crystal & symmetry & system & theory & remark & result & expt. \\
\hline
Au$_4$PbSiP$_4$ & Amm2, no. 38 & - & PET-OMAD-S (machine-learned potential) & - & formation energy -0.02 eV/atom & - \\
zirconium telluride ZrTe$_2$ & - & free-standing 2D crystal & DFT (PBEsol) & - & electron affinity 5.23 eV & - \\
NiSbTe$_4$ & P2/m, no. 10 & under biaxial strain of +0.8% in the (010) plane & PBE+D3(BJ) & - & length of lattice vector a 5.300 angstrom; b-axis lattice constant 3.971 angstrom; c-axis lattice parameter 7.466 angstrom; calculated density 7.309 g/cc; mean nearest-neighbor separation 2.699 angstrom; shortest center-to-vertex distance in the Sb coordination polyhedron 3.016 angstrom & - \\
eta2-AlCu & C2/m, no. 12 & +1.5% [001] uniaxial strain & DFT-LDA & - & volume per atom 13.4 Å^3/atom & unstrained AlCu (C2/m): volume 14.03 Å³/atom (diffraction) \\
HfTiVN3 & P-3m1 & - & PET-OMAD-S (machine-learned potential) & - & lowest Γ-point phonon frequency excluding acoustic modes (imaginary reported as negative) 89.76 cm⁻¹ & - \\
CoSnH3 & Cmcm & +3% uniaxial strain along [001] & PBE+D3(BJ) & - & length of lattice vector a 3.208 angstrom; b-axis lattice constant 13.16 angstrom; c-axis lattice parameter 4.825 angstrom; calculated density 5.889 g/cc; mean nearest-neighbor separation 1.483 angstrom; shortest center-to-vertex distance in the H coordination polyhedron 0.917 angstrom & - \\
Ru-Rh-Co compound RuRh$_3$Co$_2$ & C2/m, no. 12 & under biaxial strain of -1.2% in the (001) plane & DFT (PBEsol) & - & magnetization M 0.37 μB per atom & - \\
ordered Ge$_{1.5}$Si$_{0.5}$C & P3m1, no. 156 & - & TPSS & - & density of states within about 0.2 eV of the Fermi energy 0.274 states/eV per atom & - \\
TiCSi2O8 & C2 & - & r2SCAN meta-GGA & doubtful & electron effective mass 5.52 mₑ & - \\
indium gallium phosphide InGa$_2$P$_3$ & Cc, no. 9 & - & DFT (PBE) & - & volume per atom 22.7 Å^3/atom & - \\
SiSn & C2/c & - & PW91 & - & computed minimum direct band gap 0.400 eV & - \\
ordered Cs$_{0.5}$Na$_{0.5}$NbO$_3$ & P4/mmm, no. 123 & - & MACE-MPA-0 (machine-learned potential) & - & lowest Γ-point phonon frequency excluding acoustic modes (imaginary reported as negative) -269.1 cm⁻¹ & - \\
ordered WSe$_{1.5}$Te$_{0.5}$ & P$\bar{3}$m1, no. 164 & P$\bar{3}$m1 configuration, 6% heteroatomic pairs & HSE06@PBE & - & computed VBM–CBM gap 0.99 eV & - \\
ordered Cd$_{0.5}$Zn$_{0.5}$SnO$_3$ & R3, no. 146 & under biaxial strain of -1% in the (0001) plane & SevenNet-0 (machine-learned potential) & - & E(ε) − E(0) 2.232 meV atom⁻¹; mean biaxial stress (tension positive) -2.827 GPa & - \\
magnesium lead oxide MgPbO$_3$ & R3c, no. 161 & at 5 gigapascals & r2SCAN meta-GGA & - & computed VBM–CBM gap 1.47 eV & - \\
La-Ce-Cu-Sn compound LaCeCu$_2$Sn$_2$ & P$\bar{3}$m1, no. 164 & under biaxial strain of +1.5% in the (11$\bar{2}$0) plane & DFT (PBE) & - & out-of-plane strain ε$_⊥$ for the (11$\bar{2}$0) orientation -0.952 % & - \\
ordered InSb$_{0.5}$P$_{0.5}$ & P$\bar{4}$m2, no. 115 & - & SevenNet-l3i5 (machine-learned potential) & - & VRH shear modulus G 20.24 GPa; Young's modulus (Voigt–Reuss–Hill average) 52.69 GPa; elastic stiffness c11 72.16 GPa; elastic stiffness c12 24.29 GPa; elastic stiffness c13 34.39 GPa; elastic stiffness c33 69.13 GPa & - \\
CdIn2Se4 & I-4m2 & - & PET-MAD-S 1.6 (machine-learned potential) & - & E − E(I$\bar{4}$2m) 173.2 meV atom⁻¹ & - \\
GaHfN$_2$F & P$\bar{6}$m2, no. 187 & - & DFT (PBE) & - & direction-averaged hole mass m$_h$ (harmonic mean) 0.256 mₑ & - \\
tungsten tin sulfide WSn$_3$S$_8$ & R$\bar{3}$m, no. 166 & under biaxial strain of -0.8% in the (0001) plane & DFT (PBE) & - & length of lattice vector a 7.446 angstrom; c-axis lattice parameter 17.92 angstrom; calculated density 4.610 g/cc; mean nearest-neighbor separation 2.507 angstrom; shortest center-to-vertex distance in the W coordination polyhedron 2.423 angstrom; maximum first-shell W–neighbour separation r$_{max}$ 2.423 angstrom & - \\
Li-Ca-Mg compound LiCaMg$_2$ & P4/mmm, no. 123 & under biaxial strain of +2.4% in the (001) plane & MACE-MPA-0 (machine-learned potential) & without LO-TO splitting & highest optical phonon frequency at Γ 284 cm⁻¹ & - \\
Sr2InVS6 & Pmm2 & - & DFT (PBEsol) & - & volume per atom 23.9 Å^3/atom & - \\
ordered MoSSe$_{0.5}$Te$_{0.5}$ & P3m1, no. 156 & under biaxial strain of +1% in the (0001) plane & DFT-LDA & without LO-TO splitting & highest optical phonon frequency at Γ 432 cm⁻¹ & - \\
Ga$_6$N$_5$P & P$\bar{6}$m2, no. 187 & - & DFT-LDA & doubtful: the gap is so narrow that the bands may be inverted & direction-averaged hole mass m$_h$ (harmonic mean) 0.305 mₑ & - \\
HfRu2VO8 & P-4m2 & - & DFT (PBEsol) & - & formation energy -1.91 eV/atom & - \\
thallium zinc chromium fluoride Tl$_2$ZnCrF$_7$ & Ima2, no. 46 & - & r2SCAN meta-GGA & - & magnetization M 0.27 μB per atom & - \\
indium gallium tin oxide InGaSnO$_5$ & P2/m, no. 10 & under biaxial strain of -3% in the (001) plane & DFT (PBE) & - & volume per atom 13.0 Å^3/atom & - \\
ordered Ag$_2$S$_{0.5}$Se$_{0.5}$ & Amm2, no. 38 & - & HSE03 & - & computed minimum direct band gap 1.259 eV & - \\
WCrN2 & P3m1 & - & LDA (VWN) & - & magnetization M 0.42 μB per atom & - \\
Al$_3$PAs$_2$ & I$\bar{4}$m2, no. 119 & - & DFT-LDA & - & elastic stiffness c13 58.53 GPa; elastic stiffness c33 119.0 GPa; elastic stiffness c44 57.92 GPa; ν$_H$ 0.261; empirical-model Hv 6.786 GPa; polycrystalline longitudinal sound velocity 6.424 km s⁻¹ & - \\
Zn2SeTe & Pm & - & Stillinger-Weber (force field) & - & volume per atom 25.6 Å^3/atom & - \\
Y$_2$Al$_3$B$_3$N$_8$ & Pm, no. 6 & - & DFT (PBEsol) & - & electron effective mass 1.09 mₑ & - \\